Simulation summary

CuCrF6 (R-3) by r2SCAN+U -> largest atom-resolved magnetic moment 2.18 μB, net magnetization 0.13 T, lowest energy among non-FM spin configurations, referenced to FM -181 meV per magnetic atom
Pr5Co19B6 (P6/mmm) by r2SCAN (remark: 4f moments left out; the magnetic order is undecided) -> largest atom-resolved magnetic moment 1.94 μB, net magnetization 0.58 T, unsigned degree of spin polarisation at E_F 45 %; vs experimental value: saturation moment per atom = 0.79 μB (saturation magnetization)
Fe13Ti7O30 (P1) by r2SCAN+U -> largest atom-resolved magnetic moment 3.90 μB, net magnetization 0.09 T, lowest energy among non-FM spin configurations, referenced to FM -85 meV per magnetic atom
TcAl3 (Immm) by r2SCAN+rVV10 (remark: the magnetic order is undecided) -> largest atom-resolved magnetic moment 0.57 μB, net magnetization 0.00 T, unsigned degree of spin polarisation at E_F 0.00 %, lowest energy among non-FM spin configurations, referenced to FM -3 meV per magnetic atom
CaMoF6 (R-3) by r2SCAN+U (remark: the magnetic order is undecided) -> largest atom-resolved magnetic moment 1.13 μB, net magnetization 0.18 T, lowest energy among non-FM spin configurations, referenced to FM 0.0 meV per magnetic atom
CrMnB2 (Amm2) by r2SCAN -> largest atom-resolved magnetic moment 2.35 μB, net magnetization 0.00 T, unsigned degree of spin polarisation at E_F 0.00 %, lowest energy among non-FM spin configurations, referenced to FM -28 meV per magnetic atom
Ta3O8 (Pmma) by r2SCANh (remark: the magnetic order is undecided) -> largest atom-resolved magnetic moment 0.22 μB, net magnetization 0.08 T, lowest energy among non-FM spin configurations, referenced to FM 2 meV per magnetic atom
LuMnSi (Pnma) by r2SCAN+rVV10 -> largest atom-resolved magnetic moment 3.47 μB, net magnetization 0.00 T, unsigned degree of spin polarisation at E_F 0.00 %, lowest energy among non-FM spin configurations, referenced to FM -126 meV per magnetic atom; vs experimental value: ordered moment = 2.18 μB (for Mn, at 2 K, by neutron diffraction)
perovskite SrCrO3 by r2SCAN -> largest atom-resolved magnetic moment 1.59 μB, net magnetization 0.00 T, unsigned degree of spin polarisation at E_F 0.00 %, lowest energy among non-FM spin configurations, referenced to FM -79 meV per magnetic atom; vs experimental value: SrCrO3 (tetragonal perovskite, P4/mmm): ordered moment = 0.8 μB (for Cr, minority tetragonal phase)
Ti2VO4 (Cmmm) by r2SCAN+U -> largest atom-resolved magnetic moment 1.87 μB, net magnetization 0.00 T, lowest energy among non-FM spin configurations, referenced to FM -39 meV per magnetic atom
orthorhombic Ba2LaCu3O7 by r2SCAN -> largest atom-resolved magnetic moment 0.43 μB, net magnetization 0.00 T, unsigned degree of spin polarisation at E_F 0.00 %, lowest energy among non-FM spin configurations, referenced to FM -27.9 meV per magnetic atom
Ba2MoO4 (Immm) by r2SCAN+U (remark: the magnetic order is undecided) -> largest atom-resolved magnetic moment 1.08 μB, net magnetization 0.00 T, unsigned degree of spin polarisation at E_F 0.00 %
Pu4C2Cl5 (Immm) by r2SCAN -> largest atom-resolved magnetic moment 4.72 μB, net magnetization 0.51 T, unsigned degree of spin polarisation at E_F 85 %, lowest energy among non-FM spin configurations, referenced to FM -20 meV per magnetic atom
PbSb2O6-type MnSb2O6 by r2SCAN+U -> largest atom-resolved magnetic moment 4.37 μB, net magnetization 0.00 T, lowest energy among non-FM spin configurations, referenced to FM -4 meV per magnetic atom; vs experimental value: saturation moment per atom = 0.5444 μB (powder, in a saturating field, 2.4 K, pulsed-field magnetisation up to 25 T); MnSb2O6 (P321): ordered moment = 4.12 μB (for Mn, 6 K, neutron powder diffraction)
Y3IrGa3 (Cmcm) by r2SCAN (remark: the magnetic order is undecided) -> largest atom-resolved magnetic moment 0.06 μB, net magnetization 0.03 T, unsigned degree of spin polarisation at E_F 28 %, lowest energy among non-FM spin configurations, referenced to FM 1 meV per magnetic atom
Sr5Ti5O13 (P4/m) by r2SCAN (remark: the magnetic order is undecided) -> largest atom-resolved magnetic moment 0.41 μB, net magnetization 0.16 T, unsigned degree of spin polarisation at E_F 89 %, lowest energy among non-FM spin configurations, referenced to FM 2 meV per magnetic atom
GdI2Br (C2/m) by r2SCAN -> largest atom-resolved magnetic moment 6.98 μB, net magnetization 0.00 T, lowest energy among non-FM spin configurations, referenced to FM -1 meV per magnetic atom
LaMnSi (P4/nmm) by r2SCAN -> largest atom-resolved magnetic moment 3.64 μB, lowest energy among non-FM spin configurations, referenced to FM -146 meV per magnetic atom; vs experimental value: ordered moment = 3.27 μB (for Mn, at 1.4 K, by neutron diffraction, on a polycrystal)
KCrSnS4 (Pm) by r2SCAN -> largest atom-resolved magnetic moment 2.78 μB, net magnetization 0.00 T, lowest energy among non-FM spin configurations, referenced to FM -20 meV per magnetic atom
Co4H (P-3m1) by r2SCAN -> largest atom-resolved magnetic moment 1.95 μB, net magnetization 1.79 T, unsigned degree of spin polarisation at E_F 65 %, lowest energy among non-FM spin configurations, referenced to FM 115 meV per magnetic atom
Dy2Tl (Pmmn) by r2SCAN (remark: 4f moments left out; the magnetic order is undecided) -> largest atom-resolved magnetic moment 0.31 μB, net magnetization 0.12 T, unsigned degree of spin polarisation at E_F 52 %, lowest energy among non-FM spin configurations, referenced to FM 1 meV per magnetic atom
Fe4Zn (I4/m) by r2SCAN -> largest atom-resolved magnetic moment 2.82 μB, net magnetization 2.04 T, unsigned degree of spin polarisation at E_F 48 %, lowest energy among non-FM spin configurations, referenced to FM 87 meV per magnetic atom
brownmillerite Sr2MnGaO5 by r2SCAN -> largest atom-resolved magnetic moment 3.15 μB, net magnetization 0.00 T, lowest energy among non-FM spin configurations, referenced to FM -52 meV per magnetic atom; vs experimental value: ordered moment = 3.16 μB (for Mn, neutron powder diffraction)
Cs3MnH5 (I4/mcm) by r2SCAN -> largest atom-resolved magnetic moment 3.44 μB, net magnetization 0.00 T, lowest energy among non-FM spin configurations, referenced to FM -7 meV per magnetic atom